formula & symmetry & experiment & functional & remark & total magnetic moment per atom [Bohr magnetons per atom] \\
\hline
Fe$_4$(PO$_4$)$_3$ & Cc & - & r2SCAN+U & - & 0.00 \\
Ca$_3$YSe$_4$ & Cmmm & - & r2SCAN+rVV10 & - & 0.00 \\
Cu$_3$AsTe$_4$ & I-42m & - & r²SCAN & - & 0.00 \\
RbPd$_3$O$_6$ & C2/m & - & r²SCAN & - & 0.00 \\
GaPSe$_2$S$_2$ & P222 & - & r2SCAN+rVV10 & - & 0.00 \\
Nb$_2$Ni$_3$Se$_8$ & Pbam & - & r²SCAN & - & 0.00 \\
stannite CuZn$_2$GaSe$_4$ & - & - & HSE & - & 0.00 \\
BaCrN2 & P4/nmm & - & r²SCAN & the magnetic order is undecided & 0.50 \\
AgZn$_2$AlO$_4$ & I-42m & - & HSE & - & 0.00 \\
CaGe$_2$O$_3$ & Pnma & - & r²SCAN & - & 0.00 \\
thortveitite-type In$_2$Si$_2$O$_7$ & - & - & HSE & - & 0.00 \\
Ca$_2$Al$_2$Sn$_2$O$_9$ & Pbcn & - & r²SCAN & - & 0.00 \\
ThTaN$_3$ & Pnma & - & r²SCAN & - & 0.00 \\
delafossite CuFeO$_2$ & R-3m & saturation moment per atom 1.25 μB (delafossite, rhombohedral, powder, in a saturating field, 8 K, pulsed-field magnetization) & HSE & - & 1.25 \\
La$_4$Al$_3$O$_{10}$ & I4/mmm & - & r²SCAN & - & 0.00 \\
Na$_3$MoN$_3$ & Cc & - & HSE & - & 0.00 \\
Cu2MgSiSe4 & Pmn21 & - & r2SCAN+rVV10 & - & 0.00 \\
K$_2$S$_2$ & P-62m & - & r2SCAN+rVV10 & - & 0.00 \\
CaSn$_2$O$_4$ & Imma & - & r²SCAN & - & 0.00 \\
L12 TiAl3 & Pm-3m & - & r²SCAN & - & 0.00 \\
AlGeSe$_3$ & P-31m & - & r2SCAN+rVV10 & - & 0.00 \\
Pt5Cu2Ge & Pbam & - & r²SCAN & - & 0.00 \\
Ni$_4$Rh & I4/m & - & r²SCAN & - & 0.79 \\
Ba3Ge2B6O16 & P-1 & - & r2SCAN+rVV10 & - & 0.00 \\
Nb$_2$Ni$_3$Ga & P6$_3$/mmc & - & r²SCAN & - & 0.43 \\
MoMn$_3$B$_4$ & Pmm2 & - & r²SCAN & - & 0.87 \\
zinc-blende ZnS & - & - & r²SCAN & - & 0.00 \\
ScCuCd$_2$ & I4/mmm & - & r²SCAN & - & 0.00 \\
In4BiSb3 & P-43m & - & r2SCAN+rVV10 & - & 0.00 \\
Ti$_5$VC$_6$ & C2/m & - & r²SCAN & - & 0.00 \\
Ag$_3$Al$_5$ & Cm & - & r²SCAN & - & 0.00 \\
ScHfSn & P63/mmc & - & r²SCAN & - & 0.22 \\